Calculated properties

Q: What does an optimally tuned hybrid (PBE-based) give for Y2BaS4 (Pnma)?
A: The SR exact-exchange weight from optimal tuning is 33.5 % and the Wannier spread Ω of the orbital used for tuning is 2.50 Å².

Q: What does DFT (r2SCAN) give for rock-salt SrO (Fm-3m)?
A: The mass density is 5.01 g/cc, the energy relative to competing phases is -830 meV per atom and the atomization energy per atom is 5.29 eV per atom.
When it is measured, the density is 5.1 g/cm³ (cubic, 298 K) and the cohesive energy is 240 kcal/mol.

Task: estimate the DFT (r2SCAN) result for Y4RuCd (F-43m).
Answer: transport spin polarization (negative if minority spins dominate) 0.00 %, lowest intraband plasma frequency over all polarization directions 0.98 eV, ωp (maximum over directions) 0.98 eV, ρ0λ 63.3 10⁻¹⁶ Ω m², best-axis ρλ product 63.3 10⁻¹⁶ Ω m² and resistivity times electron mean free path along the axis where the product is largest 63.3 10⁻¹⁶ Ω m²

Q: What does DFT (r2SCAN) give for Cr3La2Sr2SbO12 (C2/m)?
A: The formation enthalpy is -2.87 eV per atom.

Q: What does r2SCAN's bands fitted to HSE06's (with spin-orbit coupling) give for SnCa3Se4 (R-3m) (temperature: 600, bands: hse06, carriers: holes, doping: 19)?
A: The E_CBM − E_VBM of the bands used (HSE06+SOC) is 2.00 eV.

Q: What does Boltzmann transport at a constant relaxation time (r2SCAN's bands fitted to HSE06's, with spin-orbit coupling) give for Ca2CdSb2 (Pnma) (temperature: 900, bands: hse06, doping: 19)?
A: The p-type Seebeck coefficient S (10¹⁹ cm⁻³, 900 K, CRTA) is 257 μV K⁻¹, the hole inertial (conductivity) effective mass at 900 K for p = 10¹⁹ cm⁻³ is 0.37 mₑ, the hole Fermi-surface complexity factor (carrier density 10¹⁹ cm⁻³, T = 900 K) is 0.9, the power factor S²σ at optimal hole doping at 900 K for a relaxation time of 10 fs is 13.3 μW/(cm K²), the maximum p-type power factor along the best axis at 900 K (τ = 10 fs) is 19.4 μW/(cm K²) and the ratio of the maximum p-type power factor along the best axis to the worst-axis power factor at the same carrier concentration and 900 K is 2.6.

Task: estimate the HSE06+D3 result for AlS (R-3m).
Answer: formation enthalpy -0.96 eV per atom

Task: estimate the r2SCAN+rVV10 result for MgCd2Se3 (Cmc21).
Answer: mass density 4.88 g/cc, energy relative to competing phases 8 meV per atom and atomization energy per atom 3.06 eV per atom

Q: What does AMSET without the carriers' screening of phonons (r2SCAN's bands fitted to HSE06's, with spin-orbit coupling) give for double perovskite TaInBa2O6?
A: The μp at 900 K from AMSET is 1 cm2/V·s, the maximum p-type power factor at 900 K from AMSET is 6.7 μW/(cm K²), the Seebeck coefficient calculated with AMSET at 900 K and a hole concentration of 10¹⁹ cm⁻³ is 660 μV K⁻¹, the maximum p-type thermoelectric figure of merit at 900 K (assumed κL) is 0.54, the AMSET hole mobility along the second-best axis at 900 K is 1 cm2/V·s and the intrinsic hole–polar-phonon scattering rate at 900 K is 1101.5 per ps.

Task: estimate the r2SCAN+U result for Ni3La4O8 (I4/mmm).
Answer: V/N 13.9 Å3/atom
Experiment gives it a volume of 13.72 Å³/atom (diffraction).

Q: What does DFT (r2SCAN) give for AlNa3As2 (Ibam) (temperature: 300, carriers: electrons, doping: 19)?
A: The AMSET electron mobility along the second-best axis at room temperature is 133 cm2/V·s, the relative contribution of polar optical phonons to electron scattering in the pure crystal at room temperature is 100 %, the Fröhlich scattering rate for electrons in the pristine material at room temperature is 71.9 per ps, the AMSET-calculated mobility at room temperature for an electron concentration of 10¹⁹ cm⁻³ is 280 cm2/V·s, the n-type electrical conductivity from AMSET at a carrier density of 10¹⁹ cm⁻³ and T = 300 K is 449 S/cm and the (S²σ)_max along the best-performing axis (n-type, T = 300 K, AMSET) is 20.5 μW/(cm K²).

Q: What does hybrid DFT (HSE06) give for YSr2SbO6 (P2_1/c)?
A: The calculated smallest direct gap is 5.85 eV.

Task: estimate the DFT (r2SCAN) result for the (101) surface of Ba4Bi2O (I4mm).
Answer: surface energy per unit area 0.52 J/m^2

Task: estimate the DFT (r2SCAN) result for SnCa3Te4 (R-3m) (temperature: 300).
Answer: κL,c(300 K) from DFT (r2SCAN) + phonon BTE 1.96 W m⁻¹ K⁻¹

Task: estimate the hybrid DFT (HSE06) result for SnTlI3 (Cmcm).
Answer: V/N 41.7 Å3/atom

Task: estimate the r2SCAN+rVV10 result for Chevrel phase Mo6CaSe8.
Answer: magnetization M 0.00 μB/atom